| crystal | symmetry | system | method | result | experiment |
|---|---|---|---|---|---|
| FeBC | P63mc, #186 | - | DFT (PBE) | lattice constant a 2.722 Å; lattice constant c 7.486 Å; density 5.438 g/cm³; mean distance to the nearest neighbour 1.747 Å; shortest distance from Fe to its first shell of neighbours 2.025 Å; longest distance from Fe to its first shell of neighbours 2.328 Å | - |
| Mn15V8B6 | Fm-3m, #225 | - | DFT (PBE) | lattice constant a 10.69 Å | - |
| CuKH3 | I4/mcm, #140 | - | DFT (PBE) | lattice constant a 5.891 Å; lattice constant c 7.022 Å; density 2.880 g/cm³; mean distance to the nearest neighbour 1.849 Å; shortest distance from H to its first shell of neighbours 1.573 Å; longest distance from H to its first shell of neighbours 1.756 Å | - |
| HfTi3O8 | Cmmm | +4.5% biaxial strain in the (010) plane | DFT (PBE) | lattice constant a 6.920 Å; lattice constant b 6.574 Å; lattice constant c 6.351 Å; density 5.173 g/cm³; mean distance to the nearest neighbour 2.022 Å; shortest distance from Hf to its first shell of neighbours 2.074 Å | - |
| Ge3N4 | P31c | +1% uniaxial strain along [0001] | DFT (PBE) | lattice constant a 8.278 Å; lattice constant c 6.060 Å; density 5.059 g/cm³; mean distance to the nearest neighbour 1.853 Å; shortest distance from Ge to its first shell of neighbours 1.848 Å; longest distance from Ge to its first shell of neighbours 1.873 Å | unstrained Ge3N4 (α, P31c): a = 8.202, c = 5.941 Å, density = 5.25 g/cm³ |
| In4P2NSb | R3m | - | DFT (r2SCAN) | lattice constant a 4.111 Å; lattice constant c 41.19 Å; density 5.429 g/cm³; mean distance to the nearest neighbour 2.443 Å; shortest distance from P to its first shell of neighbours 2.507 Å; longest distance from P to its first shell of neighbours 2.585 Å | - |
| Ga2CaS4 | Cccm, #66 | - | DFT (PBEsol) | lattice constant a 5.969 Å; lattice constant b 9.980 Å; lattice constant c 10.03 Å; density 3.421 g/cm³; mean distance to the nearest neighbour 2.368 Å; shortest distance from Ca to its first shell of neighbours 2.951 Å | - |
| Li3V3S5Se | Cm | - | DFT (PBEsol) | lattice constant a 17.13 Å; lattice constant b 3.296 Å; lattice constant c 6.282 Å; density 3.866 g/cm³; mean distance to the nearest neighbour 2.368 Å; β of the conventional cell 90.05 ° | - |
| Mo2WNb2 | C2/m, #12 | under uniaxial strain of +2.4% in the [010] direction | DFT (PBEsol) | lattice constant a 13.04 Å; lattice constant b 4.597 Å; lattice constant c 2.744 Å; density 11.44 g/cm³; mean distance to the nearest neighbour 2.698 Å; shortest distance from Mo to its first shell of neighbours 2.663 Å | - |
| Ti2SnPb3O9 | Cmmm, #65 | under 1.5 GPa pressure | DFT (r2SCAN) | lattice constant a 5.626 Å; lattice constant b 16.86 Å; lattice constant c 3.986 Å; density 8.605 g/cm³; mean distance to the nearest neighbour 2.097 Å; shortest distance from Sn to its first shell of neighbours 1.993 Å | - |
| 1T-TiSe2 | - | ε_biax = -1% in the (0001) plane | r²SCAN+D3(BJ) | lattice constant a 3.500 Å; lattice constant c 6.072 Å; density 5.306 g/cm³; mean distance to the nearest neighbour 2.538 Å; shortest distance from Ti to its first shell of neighbours 2.538 Å; longest distance from Ti to its first shell of neighbours 2.538 Å | unstrained TiSe2 (hexagonal, P-3m1): a = 3.53 Å, density = 5.26 g/cm³ |
| GaInN2 | P3m1, #156 | under uniaxial strain of -3% in the [1-100] direction | DFT (PBE) | lattice constant a 3.332 Å; lattice constant c 5.590 Å; density 6.436 g/cm³; mean distance to the nearest neighbour 2.005 Å; shortest distance from N to its first shell of neighbours 1.943 Å; longest distance from N to its first shell of neighbours 2.194 Å | - |
| Ga2InN3 | P3m1, #156 | - | DFT (PBEsol) | lattice constant a 3.293 Å; lattice constant c 16.23 Å; density 6.458 g/cm³; mean distance to the nearest neighbour 1.982 Å | - |
| BaTiIr6Si4 | P6/mmm | - | DFT (PBEsol) | lattice constant a 5.536 Å; lattice constant c 7.323 Å; density 12.39 g/cm³; mean distance to the nearest neighbour 2.535 Å | - |
| MnK2CsF5 | P4/mbm, #127 | - | PBE+U | lattice constant a 7.444 Å; lattice constant c 6.529 Å | - |
| ilmenite-type LiAsO3 | R-3 | -1.6% biaxial strain in the (0001) plane | DFT (PBEsol) | lattice constant a 4.769 Å; lattice constant c 14.29 Å; density 4.597 g/cm³; mean distance to the nearest neighbour 1.855 Å; shortest distance from As to its first shell of neighbours 1.825 Å; longest distance from As to its first shell of neighbours 1.859 Å | unstrained LiAsO3 (C2/c): density = 3.66 g/cm³ (single crystal, pycnometry); unstrained LiAsO3 (trigonal, R-3): a = 4.808, c = 14.21 Å |
| BiTlSe2 | R-3m, #166 | under 6 GPa pressure | DFT (r2SCAN) | lattice constant a 4.143 Å; lattice constant c 21.70 Å; density 8.823 g/cm³; mean distance to the nearest neighbour 2.953 Å; shortest distance from Se to its first shell of neighbours 2.904 Å; longest distance from Se to its first shell of neighbours 3.098 Å | BiTlSe2 (rhombohedral, R-3m) at ambient pressure: a = 4.24, c = 22.33 Å (hexagonal axes) |
| TiWC | P3m1 | at 5 GPa | DFT (PBEsol) | lattice constant a 2.965 Å; lattice constant c 4.761 Å; density 11.16 g/cm³; mean distance to the nearest neighbour 2.094 Å; shortest distance from W to its first shell of neighbours 2.110 Å; longest distance from W to its first shell of neighbours 2.110 Å | - |
| GaIn3Te2Se2 | P3m1, #156 | ε_biax = +0.5% in the (0001) plane | PBE+D3(BJ) | lattice constant a 4.134 Å; lattice constant c 16.90 Å; density 5.492 g/cm³; mean distance to the nearest neighbour 2.703 Å; shortest distance from Ga to its first shell of neighbours 2.627 Å; longest distance from Ga to its first shell of neighbours 2.697 Å | - |
| TiMoSe4 | P-6m2 | +2% uniaxial strain along [0001] | PBE+D3(BJ) | lattice constant a 3.351 Å; lattice constant c 12.72 Å; density 6.173 g/cm³; mean distance to the nearest neighbour 2.541 Å; shortest distance from Ti to its first shell of neighbours 2.540 Å; longest distance from Ti to its first shell of neighbours 2.540 Å | - |
| MgCa2F6 | P-3m1, #164 | - | DFT (PBE) | lattice constant a 3.820 Å; lattice constant c 9.102 Å; density 3.154 g/cm³; mean distance to the nearest neighbour 2.231 Å | - |
| In6Co4Er | I-42m, #121 | - | DFT (PBE) | lattice constant a 6.698 Å; lattice constant c 9.631 Å | - |
| Ti2ZrHfO8 | P-4m2, #115 | ε_biax = -2.4% in the (110) plane | DFT (PBEsol) | lattice constant a 3.892 Å; lattice constant c 9.845 Å; density 5.501 g/cm³; mean distance to the nearest neighbour 1.967 Å; shortest distance from Ti to its first shell of neighbours 1.946 Å; longest distance from Ti to its first shell of neighbours 1.974 Å | - |
| Al4RuOs | C2/m, #12 | - | DFT (PBEsol) | lattice constant a 8.925 Å; lattice constant b 3.141 Å; lattice constant c 6.277 Å; density 8.047 g/cm³; mean distance to the nearest neighbour 2.588 Å; β of the conventional cell 110.6 ° | - |
| zincblende CdS | - | - | PBE+D3(BJ) | lattice constant a 5.843 Å; density 4.811 g/cm³; mean distance to the nearest neighbour 2.530 Å; shortest distance from Cd to another atom 2.530 Å | a = 5.832 Å (X-ray diffraction), density = 4.82 g/cm³ (cubic) |
| Sn2Sb2Te5 | R3m, #160 | ε_biax = -1% in the (0001) plane | r²SCAN+rVV10 | lattice constant a 4.297 Å; lattice constant c 55.44 Å; density 6.288 g/cm³; mean distance to the nearest neighbour 3.004 Å; shortest distance from Te to its first shell of neighbours 2.954 Å; longest distance from Te to its first shell of neighbours 3.374 Å | - |
| InTlBi2 | P3m1 | at 1.5 GPa | DFT (PBEsol) | lattice constant a 4.728 Å; lattice constant c 7.752 Å; density 8.156 g/cm³; mean distance to the nearest neighbour 2.891 Å; shortest distance from Tl to its first shell of neighbours 2.910 Å; longest distance from Tl to its first shell of neighbours 2.931 Å | - |
| Pt | - | under 6 GPa pressure | DFT (r2SCAN) | lattice constant a 3.916 Å; density 21.57 g/cm³; mean distance to the nearest neighbour 2.769 Å; shortest distance from Pt to its first shell of neighbours 2.769 Å; longest distance from Pt to its first shell of neighbours 2.769 Å; change in volume -2.050 % | Pt (cubic, Fm-3m) at ambient pressure: a = 3.92 Å; Pt (native platinum, Fm-3m) at ambient pressure: density = 21.5 g/cm³ |
| SnGeCS | R3m | at 8 GPa | DFT (PBEsol) | lattice constant a 3.947 Å; lattice constant c 15.23 Å; density 5.709 g/cm³; mean distance to the nearest neighbour 2.151 Å; shortest distance from C to its first shell of neighbours 2.007 Å; longest distance from C to its first shell of neighbours 2.007 Å | - |
| MoW2S6 | - | two-dimensional structure | DFT (PBEsol) | lattice constant a 3.144 Å; lattice constant b 16.34 Å; mean distance to the nearest neighbour 2.395 Å; height between the outermost atoms 3.133 Å | - |
| WNbSe3Te | P3m1, #156 | - | PBE+D3(BJ) | lattice constant a 3.390 Å; lattice constant c 13.00 Å; density 8.226 g/cm³; mean distance to the nearest neighbour 2.598 Å | - |
| NbTiGe2 | Amm2, #38 | ε_biax = +1.5% in the (100) plane | DFT (PBEsol) | lattice constant a 8.300 Å; lattice constant b 3.106 Å; lattice constant c 5.108 Å; density 7.214 g/cm³; mean distance to the nearest neighbour 2.701 Å; shortest distance from Ti to its first shell of neighbours 2.691 Å | - |